| formula | space group | case | theory | remark | result | observed |
|---|---|---|---|---|---|---|
| NiGe₂ (nickel digermanide) | Cmce | (1 1 2) face, spin polarization neglected | RPBE | - | surface energy γ 0.6 J/m² | - |
| Fe₈Co | I4/mmm | (1 1 0) face | r2SCAN meta-GGA | - | ΔE_H* (r2SCAN) -0.79 eV; ΔE_O* (r2SCAN) -1.19 eV; r2SCAN adsorption energy of H relative to that of O 0.40 eV | - |
| Li₄Ag₄In | I4/mmm | (1 1 0) face | r2SCAN meta-GGA | - | work function Φ 3.5 eV | - |
| zircon-type praseodymium orthovanadate | - | - | r2SCAN meta-GGA | without LO-TO splitting | highest optical phonon frequency at Γ 894 cm^-1 | highest zone-centre phonon 869 cm⁻¹ (Raman) |